formula; space group; system; experiment; method; remark; result
Mg1 O8 Zn7; #8; +3% strain applied along the [100] axis; -; DFT-PBEsol; -; electron band mass 0.16 mₑ
S3 Se1 W2; #187; P-6m2 atomic arrangement with 20% mixed pairs; -; SevenNet-l3i5 (machine-learned potential); doubtful: it includes the strain energy of another functional's geometry; ΔE relative to the P-3m1 ordered structure (20% unlike pairs) -0.751 meV atom⁻¹
potassium metaarsenate; #227; at 8 GPa; -; DFT-PBE; -; "cell length a 9.885 angstrom; calculated density 4.456 g/cm3; average nearest-neighbor distance 2.002 angstrom; min. As–1NN distance 1.879 angstrom; first-shell As bond distance (max.) 1.879 angstrom; volumetric strain -5.727 %"
zero-dimensional perovskite Cs4PbBr6; R-3c; -; volume 42.74 Å³/atom (293 K, diffraction); PW91; -; volume 45.3 Å³ per atom
In1 O3 Ti1; #221; -; -; revPBE; -; volume 12.2 Å³ per atom
HfZr3N4; C2/m; -1% uniaxial strain along [100]; -; DFT-PBE; -; "density of states N(E) averaged over approximately E_F ± 0.2 eV 0.329 states/eV per atom; elastic strain energy 1.251 meV atom⁻¹; σ (uniaxial, tension positive) -3.230 GPa"
Al3PAs2; I-4m2; -; -; DFT (LDA); -; "lowest optical phonon frequency at Γ (imaginary shown as negative) 89.67 cm-1; average ε_∞ 9.104; mean long-wavelength refractive index 3.017"
As1 Ge2 Sb1 Te5; #156; -2.4% [1-100] uniaxial strain, lateral dimensions fixed; -; rev-vdW-DF2; -; "elastic strain energy 4.984 meV atom⁻¹; σ (uniaxial, tension positive) -2.354 GPa"
C2 Ta1 V1; #174; -; -; MACE-MPA-0 (machine-learned potential); -; enthalpy of formation -0.08 eV atom⁻¹
Co1 Fe1 Ni1; #156; +2% strain applied along the [0001] axis; -; DFT-PBEsol; -; mean ε_trans -0.424 %
gallium arsenide; -; -; volume 22.59 Å³/atom (diffraction); DFT-PBEsol; -; volume 22.7 Å³ per atom
Al1 Ga1 P2; #156; -; -; PBEsol+D3(BJ); -; volume 20.1 Å³ per atom
PtCoOSe; R3m; +0.75% uniaxial strain along [1-100]; -; optB88-vdW; -; computed bandgap energy 0.00 eV
Mo1 N2 O2 Y2; #187; at 2.5 GPa; -; DFT (r2SCAN); -; volume 13.5 Å³ per atom
germanium; -; -; -; r2SCAN+rVV10; -; computed lowest direct bandgap 0.438 eV
RuCo2Cu; Imm2; -; -; DFT (LDA); -; net magnetization 0.66 μB per atom